r2SCAN+D4 predicts that Ba1 Mg1 O8 S2 (space group #148) (remark: without LO-TO splitting) has a top zone-centre optical mode of 1171 cm^-1.
hybrid DFT (HSE06) predicts that titanium germanide (Ti5Ge) (space group #65) (lattice parameters set to Ti5Sn values) (remark: without LO-TO splitting) has a top zone-centre optical mode of 274 cm^-1.
DFT-PBEsol gives Mo4W3Al intermetallic (space group #47) (remark: without LO-TO splitting) a top zone-centre optical mode of 355 cm^-1.
HISS predicts that InAlBi2 intermetallic (space group #59) (remark: without LO-TO splitting) has a top zone-centre optical mode of 203 cm^-1.
DFT (r2SCAN) predicts that Hf5Cr intermetallic (space group #123) (remark: without LO-TO splitting) has a top zone-centre optical mode of 187 cm^-1.
PET-OMat-S (machine-learned potential) gives Ta5Ru intermetallic (space group #65) (remark: without LO-TO splitting) a top zone-centre optical mode of 190 cm^-1.
optPBE-vdW gives Cl2 Ga1 I1 (space group #12) (6 GPa) (remark: without LO-TO splitting) a top zone-centre optical mode of 405 cm^-1.
DFT (r2SCAN) predicts that La2TiNbGe2 (space group P-4m2) (+1% biaxial strain in the (001) plane) (remark: without LO-TO splitting) has a top zone-centre optical mode of 251 cm^-1.
PET-OMat-S (machine-learned potential) gives TiV2MoO6 (space group R3) (remark: without LO-TO splitting) a top zone-centre optical mode of 625 cm^-1.
PET-OMat-S (machine-learned potential) gives vanadium chromium boride (VCr3B2) (space group #42) (uniaxial [001] strain of +1.6%, laterally clamped) (remark: without LO-TO splitting) a top zone-centre optical mode of 633 cm^-1.
DFT (r2SCAN) gives Ge3 Si1 Ta4 Ti4 (space group #38) ((100) plane strained biaxially by +2.4%, remaining dimensions unchanged) (remark: without LO-TO splitting) a top zone-centre optical mode of 334 cm^-1.
hybrid DFT (HSE06) gives Cu7Al intermetallic (space group #225) (remark: without LO-TO splitting) a top zone-centre optical mode of 293 cm^-1.
MACE-MPA-0 (machine-learned potential) gives SrPbHf2O6 (space group Imm2) (remark: without LO-TO splitting) a top zone-centre optical mode of 754 cm^-1.
EAM (force field) gives Pd2Ni intermetallic (space group #139) (ε_[001] = +3%, uniaxial) (remark: without LO-TO splitting) a top zone-centre optical mode of 221 cm^-1.
DFT-PBEsol gives Cd2GeSiP4 (space group I-4) (remark: without LO-TO splitting) a top zone-centre optical mode of 459 cm^-1.
DFT-PBEsol gives barium lead oxide (Ba4PbO5) (space group #79) ((001) plane strained biaxially by +3%, remaining dimensions unchanged) (remark: without LO-TO splitting) a top zone-centre optical mode of 372 cm^-1.
DFT-PBEsol gives Ba2SiO4 (dibarium silicate) (space group #139) (remark: without LO-TO splitting) a top zone-centre optical mode of 671 cm^-1. As measured, Ba2SiO4 (Pnma) has a highest zone-centre phonon of 910 cm⁻¹ (powder, Raman).
DFT-PBEsol gives Cu2ZnGeTe4 (space group I-4) (-0.5% biaxial strain in the (001) plane) (remark: without LO-TO splitting) a top zone-centre optical mode of 213 cm^-1.
DFT-PBEsol predicts that GaIn4N5 (space group Imm2) (remark: without LO-TO splitting) has a top zone-centre optical mode of 617 cm^-1.
rev-vdW-DF2 predicts that NS (nitrogen monosulfide) (space group #14) (6 GPa) (remark: without LO-TO splitting) has a top zone-centre optical mode of 922 cm^-1.
DFT (LDA) predicts that ScZrGa4 intermetallic (space group #216) (remark: without LO-TO splitting) has a top zone-centre optical mode of 313 cm^-1.
DFT-PBEsol predicts that cadmium mercury zinc sulfide (Cd2Hg2ZnS5) (space group #119) ((001) biaxial strain, ε = -1.5%) (remark: without LO-TO splitting) has a top zone-centre optical mode of 299 cm^-1.
hybrid DFT (HSE06) gives lithium cadmium gallium oxide (LiCd2GaO4) (space group #121) (remark: without LO-TO splitting) a top zone-centre optical mode of 641 cm^-1.
Tersoff (force field) gives Ge7 Si3 (space group #160) ((0001) biaxial strain, ε = +2%) (remark: without LO-TO splitting) a top zone-centre optical mode of 467 cm^-1.
DFT (r2SCAN) predicts that Cr3Ir (space group Pm-3n) (remark: without LO-TO splitting) has a top zone-centre optical mode of 263 cm^-1.
hybrid DFT (HSE06) predicts that rutile SnO2 (space group P42/mnm) (+3.6% shear strain between [001] and [110]) (remark: without LO-TO splitting) has a top zone-centre optical mode of 776 cm^-1. In experiments on unstrained SnO2 (rutile, P42/mnm), the highest zone-centre phonon is 779.5 cm⁻¹ (powder, 80 K, Raman spectroscopy).
DFT-PBEsol gives BaYNO (space group P4/mmm) (remark: without LO-TO splitting) a top zone-centre optical mode of 391 cm^-1.
DFT (r2SCAN) predicts that scheelite-type LuVO4 (space group I41/a) (+1.5% shear strain between [100] and [001]) (remark: without LO-TO splitting) has a top zone-centre optical mode of 843 cm^-1. As measured, unstrained LuVO4 (I41/a) has a highest zone-centre phonon of 830 cm⁻¹ (Raman).
hybrid DFT (HSE06) predicts that Mg3BN3 (magnesium boronitride) (space group #123) (remark: without LO-TO splitting) has a top zone-centre optical mode of 1796 cm^-1.
DFT (r2SCAN) predicts that TaAu2 intermetallic (space group #191) (remark: without LO-TO splitting) has a top zone-centre optical mode of 175 cm^-1.
PET-OMat-S (machine-learned potential) gives H1 Li1 Rb2 Te1 (space group #123) (remark: without LO-TO splitting) a top zone-centre optical mode of 722 cm^-1.
r2SCAN+rVV10 predicts that VTi2Se4Te2 (space group C2/m) (remark: without LO-TO splitting) has a top zone-centre optical mode of 292 cm^-1.